[GGA-PBEsol] 2H-AlCuO2 (space group P63/mmc) (remark: without LO-TO splitting): highest Γ-point phonon frequency = 834 1/cm [experiment: AlCuO2 (delafossite 3R, R-3m): highest zone-centre phonon 773 cm⁻¹ (powder, 300 K, Raman spectroscopy)]
[GGA-PBEsol] Te2TlY (space group I4/mcm) (remark: without LO-TO splitting): highest Γ-point phonon frequency = 185 1/cm
[MACE-MPA-0 (machine-learned potential)] AuLi2P (space group P63/mmc), (0001)-plane biaxial strain: +2.4% (remark: without LO-TO splitting): highest Γ-point phonon frequency = 395 1/cm
[PET-OMat-S (machine-learned potential)] NbNiSi8Ti2 (space group Pmm2) (remark: without LO-TO splitting): highest Γ-point phonon frequency = 440 1/cm
[MACE-MPA-0 (machine-learned potential)] CLi4OSe6 (space group P31m) (remark: doubtful: it relaxed to a cell whose proportions differ from the given one's by over 8%; without LO-TO splitting): highest Γ-point phonon frequency = 709 1/cm
[GGA-PBE] Cs2CuGaI6 (space group Fm-3m) (remark: without LO-TO splitting): highest Γ-point phonon frequency = 111 1/cm
[GGA-PBEsol] Te2W, sheet, under an in-plane biaxial strain of -0.5% (remark: without LO-TO splitting): highest Γ-point phonon frequency = 249 1/cm
[GGA-PBEsol] ScInAl2N4 (space group P3m1), at 3 GPa (remark: without LO-TO splitting): highest Γ-point phonon frequency = 766 1/cm